Computed values

- tetragonal zircon BiVO4 (I41/amd): LC-ωPBE theoretical largest spacing between adjacent energy levels near the Fermi level 8.606 eV, theoretical energy separation between the highest filled and lowest empty states 8.606 eV
- (100)-oriented MgZr surface (P4/nmm), 9.2 Å slab: r2SCAN+SOC density of states N(E) averaged over approximately E_F ± 0.2 eV 1.010 states/eV per atom
- PbBi2S4 (R-3m): vdW-DF-cx direction-averaged hole mass m_h (harmonic mean) 0.747 m0
- BaSrMgPd (R3m): DFT-PBEsol density of states N(E) averaged over approximately E_F ± 0.4 eV 0.756 states/eV per atom
- chalcopyrite zinc tin diarsenide, As-site Se (SeAs), on 1 of 16 sublattice sites: optB86b-vdW (remark: doubtful: it includes the strain energy of another functional's geometry) ΔE_sub -0.09 eV
- Fe4Pt5Ni (P4/mmm): DFT-r2SCAN frequency of the lowest Γ-point optical mode (negative values denote imaginary frequencies) 43.20 cm^-1
- La4Pd3PtSi4 (C2): AM05 (remark: doubtful: it includes the strain energy of another functional's geometry) formation enthalpy -0.97 eV atom⁻¹
- chalcopyrite magnesium silicon diphosphide (I-42d), Mg-site Zn (ZnMg), on 1 of 8 sublattice sites: DD-r2SCANH theoretical largest spacing between adjacent energy levels near the Fermi level 2.227 eV, theoretical energy separation between the highest filled and lowest empty states 2.227 eV [measured: undoped MgSiP2 (chalcopyrite, I-42d): band gap 2.03 eV (298 K, pseudodirect, E perpendicular to c, photoconductivity)]
- alpha-CuAlBr4 (P-42c): DFT-r2SCAN mean atomic volume 29.2 A^3/atom [measured: volume 29.04 Å³/atom (293 K, diffraction)]
- V4Mo2MnFe (Pmm2): PET-OMat-S (machine-learned potential) B_0 210 GPa
- (0001)-oriented VRh3 surface (P63/mmc), 12.8 Å slab: DFT-PBEsol E_vac − E_F 5.15 eV
- Fe3Ge (Pm-3m), Fe-site Bi (BiFe), 16.7% Bi substitution: optB88-vdW density of states N(E) averaged over approximately E_F ± 0.4 eV 1.180 states/eV per atom, spin polarisation near the Fermi level -19.08 %, total spin magnetic moment of the cell 6.881 μ_B, highest spin magnetic moment among all atomic sites 2.540 μ_B